Simulation summary

Formula	Space group	Case	Method	Remark	Result	experiment
Hf3SSe5	R3	-0.5% biaxial strain in the (0001) plane	LDA	-	electron band mass 0.43 mₑ	-
SrGa2As2	P2_1/c	-	WC	-	directional harmonic mean hole mass ⟨1/mh*⟩⁻¹ 0.541 mₑ	-
SrTiO3	P4mm	-	LDA	-	minimum optical phonon frequency ω_min at the Γ point (imaginary modes negative) 53.54 cm⁻¹; mean electronic dielectric constant ε∞ 6.386; orientationally averaged refractive index in the long-wavelength limit 2.527; linear birefringence (e-ray index minus o-ray index) -0.001	SrTiO3 (Pm-3m): electronic permittivity 6.2 (square of refractive index), refractive index 2.49; SrTiO3 (phase not stated): size of the birefringence 0.001 (single crystal, 99% 18O-substituted, ferroelectric, approximate low-temperature maximum, zero field, rotating analyzer)
SnZrS4	-	sheet	r²SCAN+rVV10	-	conduction band minimum below the vacuum level 5.24 eV	-
InBiGaAlSb4	Aem2	-2% biaxial strain in the (100) plane	r²SCAN	-	longest Ga bond length in the first coordination shell 2.706 angstrom; lattice strain perpendicular to the (100) planes 2.427 %	-
PtSn4	Ccce	-	PBE	-	volume 25.1 Å³ per atom	volume 23.39 Å³/atom (diffraction)
ordered Na0.75Rb0.25F	Cmmm	Imma chemical order, 42% hetero-pairs	MS2	doubtful: it includes the strain energy of another functional's geometry	relative energy vs. Cmmm ordering 0.063 meV/atom	-
SnMoS4	P-6m2	+4.5% uniaxial strain along [0001], other dimensions held	PET-OMat-S+D3(BJ) (machine-learned potential)	without LO-TO splitting	maximum zone-center phonon frequency (no LO-TO splitting) 414 cm⁻¹	-
Sr2NbRuO6	P4/mbm	-	PBE	doubtful: it includes the strain energy of another functional's geometry	relative energy vs. I4/m ordering 27.16 meV/atom	-
CdHgZnTe3	Imm2	biaxial ε∥ = -3%, (001) plane	r²SCAN	-	electron band mass 0.06 mₑ	-
Rb2WI6	Fm-3m	-	PET-OMat-S (machine-learned potential)	-	polycrystalline longitudinal sound velocity 1.770 km/s; isotropic aggregate VS 0.999 km/s; elastic-constant Debye temperature TD 93.91 K	-
MnOsPtGa	R3m	+1.5% uniaxial strain parallel to [0001]	PBE	-	a-axis lattice constant 4.305 angstrom; lattice constant c 10.78 angstrom; crystallographic density Dx 14.68 g/cc; average distance from each atom to its closest neighbor 2.639 angstrom; smallest first-neighbour distance of osmium 2.636 angstrom; longest Os bond length in the first coordination shell 2.715 angstrom	-